HSE06 hybrid DFT predicts that a (100)-oriented surface of InNi2Pu2 (P4/mbm) (3.5 Å film) (remark: not the ground state) has a DOS within ~0.2 eV of EF of 0.537 states/eV per atom, a spin polarization near the Fermi level of 27.89 % and a maximum site-projected spin moment of 4.785 μ_B.
HSE06 hybrid DFT gives perovskite ScSmO3 a theoretical band gap of 4.16 eV. Experiment gives ScSmO3 (Pnma) a band gap of 5.55 eV (film, ellipsometry).
DFT-LDA gives a (001) slab of Ga6Ir4Y (about 9 Å thick (on the ordered crystal's own axes), with Cd for the outermost Ga) a DOS within ~0.2 eV of EF of 0.642 states/eV per atom.
HSE06 hybrid DFT gives a (11-20)-oriented surface of MoZr2HfC4 (R3m) (8.1 Å film) a theoretical band gap of 0.00 eV.
r2SCAN meta-GGA gives MnMgC2O6 (R-3) a cell length a of 4.703 Å and a c-axis lattice parameter of 15.26 Å.
HSE06+D3(BJ) gives VHf3Se6Te2 (Pm) a net spin moment of 0.14 μB per atom.
DFT-LDA predicts that Sn2Li4SO5 (Cm) (remark: doubtful: it includes the strain energy of another functional's geometry) has an energy of mixing ΔE_mix (reference states: Li2SnO3 and Li2SnS3, both in space group Cmc21) of 38.27 meV/atom.
HSE06 hybrid DFT gives the (010) surface of Ag2CdGeSeTe3 (Cm) (13.3 Å film) an IP of 5.61 eV.
r2SCAN meta-GGA predicts that P substituting for O in anti-CdI2-type Ti2O (P-3m1) (1 in 9) has a cell length a of 3.009 Å, a c-axis lattice parameter of 4.836 Å, a mean dopant-site bond length (CN = 6) of 2.274 Å and a per-atom volume change ΔV/V0 of 4.382 %.
HSE06 hybrid DFT predicts that a neutral Sb vacancy in K2RbSbBr6 (R3) (40-atom cell) has a theoretical width of the largest electronic gap close to EF of 2.294 eV, a theoretical energy separation between the highest filled and lowest empty states of 1.525 eV, a net magnetic moment of the simulation cell (spin only) of 3 μ_B and a maximum site-projected spin moment of 0.373 μ_B.
PBEsol+D3 gives the (11-20) surface of CdAlAsSe (R3m) (6.2 Å film) a theoretical band gap of 1.09 eV.
HSE06 hybrid DFT predicts that Sn substituting for In (site 2 of 5) in In7MgSr2 (P-4m2) (1 in 28) has a DOS within ~0.4 eV of EF of 0.252 states/eV per atom.
HSE06 hybrid DFT gives Rh9TaPu2 (P-3m1) (remark: doubtful: it includes the strain energy of another functional's geometry) an energy of mixing ΔE_mix (reference states: PuRh3 and TaRh3, both in space group Pm-3m) of 18.48 meV/atom.
HSE06 hybrid DFT predicts that Sr2Ba2S3O (I4/mmm) has a cell volume per atom of 27.9 A^3/atom.
DFT (PBEsol) gives ZrSr3Ba3O8 (C2/m) a Debye characteristic temperature from elastic data of 376.1 K.
r2SCAN meta-GGA gives BiAgSr (F-43m) a formation energy of -0.65 eV per atom.